Simulation summary

| crystal | symmetry | case | functional | remark | result | experiment |
|---|---|---|---|---|---|---|
| ordered Ta0.5Nb0.5O2 | Cmmm | at 4 GPa | DFT (PBE) | - | length of lattice vector a 7.000 Å; unit cell dimension b 7.008 Å; c-axis lattice parameter 2.889 Å; density ρ 7.918 g/cm3; mean nearest-neighbour (NN) spacing 2.016 Å | - |
| perovskite YCrO3 | - | - | DFT (PBEsol) | not the ground state | length of lattice vector a 5.525 Å; unit cell dimension b 7.491 Å; c-axis lattice parameter 5.196 Å; density ρ 5.834 g/cm3; mean nearest-neighbour (NN) spacing 2.023 Å; minimum first-shell coordination distance d_min of O 1.966 Å | a = 5.523, b = 7.536, c = 5.244 Å (powder, X-ray diffraction, on the paper's own axes), density = 5780 kg/m³ |
| InAl2N3 | Cmc21 | +2% biaxial strain in the (001) plane | r2SCAN meta-GGA | - | length of lattice vector a 9.955 Å; unit cell dimension b 5.723 Å; c-axis lattice parameter 5.133 Å; density ρ 4.788 g/cm3; mean nearest-neighbour (NN) spacing 1.953 Å; minimum first-shell coordination distance d_min of N 1.903 Å | - |
| ScTaInC | P6_3mc | biaxially strained by -0.8% in the (0001) plane | DFT (PBEsol) | - | length of lattice vector a 3.181 Å; c-axis lattice parameter 14.67 Å; density ρ 9.117 g/cm3; mean nearest-neighbour (NN) spacing 2.397 Å; minimum first-shell coordination distance d_min of C 2.156 Å; longest C–neighbour distance in the first coordination sphere 2.240 Å | - |
| Nb2O5 | Cmmm | +2.4% uniaxial strain along [100] | DFT (PBE) | - | length of lattice vector a 3.943 Å; unit cell dimension b 13.01 Å; c-axis lattice parameter 3.877 Å; density ρ 4.439 g/cm3; mean nearest-neighbour (NN) spacing 1.952 Å; minimum first-shell coordination distance d_min of Nb 1.911 Å | unstrained Nb2O5 (phase not stated): density = 4.47 g/cm³ (given as specific gravity) |
| CdI2-type FeBr2 | - | uniaxial [11-20] strain of -1% | rev-vdW-DF2 | - | length of lattice vector a 3.672 Å; c-axis lattice parameter 6.230 Å; density ρ 4.955 g/cm3; mean nearest-neighbour (NN) spacing 2.596 Å; minimum first-shell coordination distance d_min of Br 2.596 Å; longest Br–neighbour distance in the first coordination sphere 2.606 Å | unstrained FeBr2 (CdI2 type, P-3m1): a = 3.74 Å; unstrained FeBr2 (P-3m1): density = 4.636 g/cm³ (298 K) |
| VOF3 | P2_1/c | biaxially strained by +0.75% in the (010) plane | PBE+D3(BJ) | - | length of lattice vector a 4.887 Å; unit cell dimension b 12.46 Å; c-axis lattice parameter 4.827 Å; density ρ 2.925 g/cm3; mean nearest-neighbour (NN) spacing 1.714 Å; minimum first-shell coordination distance d_min of V 1.572 Å | VOF3 (P21/c): a = 5.569, b = 5.007, c = 9.341 Å (single crystal, single-crystal X-ray diffraction, on the paper's own axes); unstrained VOF3 (phase not stated): density = 2.459 g/cm³ (293 K, pycnometry) |
| CuAu-ordered GaAs0.5P0.5 | P-4m2 | biaxially strained by -4.5% in the (001) plane | DFT (PBEsol) | - | length of lattice vector a 3.746 Å; c-axis lattice parameter 5.763 Å; density ρ 5.037 g/cm3; mean nearest-neighbour (NN) spacing 2.348 Å; minimum first-shell coordination distance d_min of As 2.395 Å; longest As–neighbour distance in the first coordination sphere 2.395 Å | - |